* La5Sn3C (P63/mcm): DFT-r2SCAN cell volume per atom 31 Å³ per atom
* tetragonal As$_4$BeHgSi$_2$ (No. 82): DFT-HSE06 net spin moment 0.0 Bohr magnetons per atom
* orthorhombic As$_2$K$_2$Si (No. 72): r2SCAN+rVV10 cell volume per atom 29 Å³ per atom
* NdCo4Ga (P6/mmm): DFT-r2SCAN shear modulus 52 GPa, Young modulus 138 GPa
* triclinic Bi$_8$Ca$_8$Cl$_{48}$K$_7$Zn (No. 1): HSEsol cell volume per atom 32 Å³ per atom
* Rh2UO6 (P42/mnm): an optimally tuned hybrid with spin-orbit coupling calculated energy gap 1.3 eV
* orthorhombic Nb$_3$Ni$_{12}$Ti (No. 25), (102) facet, no spin: DFT-r2SCAN surface energy per unit area 2.5 J/m²
* tetragonal potassium tetrabromopalladate (No. 123), (111) facet: r2SCAN+rVV10 E$_{vac}$ − E$_{VBM}$ 6.2 eV
* cubic Ca$_2$Ir$_2$O$_7$ (No. 227), (211) facet: r2SCAN+rVV10 surface energy per unit area 1.7 J/m²
* orthorhombic Cr$_5$W$_3$ (No. 38), (120) facet, no spin: DFT-PBEsol surface energy per unit area 3.7 J/m²
* HfTiPd6 (P63/mmc): MS2 E$_{form}$ -0.8 eV/atom
* orthorhombic Ca$_2$HfO$_4$ (No. 55), (110) facet: DFT-r2SCAN surface energy per unit area 1.3 J/m²
* stillwellite-type AsBBaO$_5$: DFT-r2SCAN E$_{form}$ -2.4 eV/atom
* rhombohedral C$_4$Nb$_3$Zr (No. 166): DFT-PBEsol shear modulus 208 GPa, Young modulus 506 GPa
* hexagonal Al$_4$Zr$_5$ (No. 193), (10$\bar{1}$1) facet: DFT-r2SCAN surface energy per unit area 1.9 J/m²
* tetragonal O$_{40}$Sr$_{24}$Ti$_7$Zr (No. 119): r2SCANh cell volume per atom 15 Å³ per atom
* monoclinic CN$_2$Sc$_6$ (No. 12), neutral nitrogen-site vacancy ($\mathrm{V_{N}}$), N-rich: DFT-r2SCAN defect formation enthalpy ΔH$_f$ 5.0 eV
* tetragonal Mn$_2$P$_2$Sr (No. 139): DFT-r2SCAN bulk elastic modulus 56 GPa
* rhombohedral AuBi$_8$Pd$_3$ (No. 148): DFT-r2SCAN E$_{form}$ -0.1 eV/atom
* orthorhombic Cu$_6$LaPd$_6$ (No. 71), (110) facet: DFT-r2SCAN surface energy per unit area 1.5 J/m²
* C14 zirconium dialuminide (No. 194): DFT-r2SCAN cell volume per atom 18 Å³ per atom
* rhombohedral barium titanium oxide: DFT-HSE06 calculated minimum direct band gap 4.36 eV, calculated band gap in the presence of spin-orbit coupling 3.97 eV [measured: BaTiO3 (P4mm): band gap = 3.2 eV; BaTiO3 (tetragonal, P4mm): smallest direct gap = 3.13 eV (single crystal, 298 K, from k^2 extrapolation, optical absorption edge)]
* orthorhombic AuLaS$_2$ (No. 57), elements: metals: DFT-r2SCAN (remark: another defect is cheaper) minimum anti-site pair energy 2.06 eV
* hexagonal B$_3$Ni$_7$ (No. 186), phosphorus interstitial defect ($\mathrm{P_{i}}$): DFT-r2SCAN (remark: with one B atom pushed out of its site) effective volume of one added phosphorus atom 15.0 Å³
* monoclinic MgNa$_2$O$_4$Si (No. 7): DFT-r2SCAN minimum anti-site pair energy 1.25 eV
* tetragonal CdS$_2$Zn (No. 115), sulfur-site antimony ($\mathrm{Sb_{S}}$): r2SCAN, against HSE06's band edges acceptor ionization energy 1.53 eV, deepest defect energy level (above the VBM or below the CBM, whichever is closer) 1.01 eV
* Ho2Rh3Ga (R-3m): DFT-r2SCAN cell volume per atom 17 Å³ per atom
* Sr2VCl6 (P321): DFT-r2SCAN E$_{form}$ -2.4 eV/atom
* orthorhombic Al$_2$CoY (No. 63), neutral cobalt-site vacancy ($\mathrm{V_{Co}}$), Co-rich: DFT-r2SCAN defect formation enthalpy ΔH$_f$ 1.1 eV
* PbZnIn2O6 (R3): DFT-r2SCAN cell volume per atom 13 Å³ per atom
* Y2O2(O2) (C2/m): a search for surface states (r2SCAN) (remark: may differ on a face or cut of like energy) calculated extent of unoccupied surface states into the band gap 0.04 eV, calculated extent of occupied surface states into the band gap 0.52 eV, calculated total in-gap energy width of surface states 0.56 eV
* tetragonal AsScSe (No. 129), neutral selenium-site vacancy ($\mathrm{V_{Se}}$), Se-rich: DFT-r2SCAN defect formation enthalpy ΔH$_f$ 2.0 eV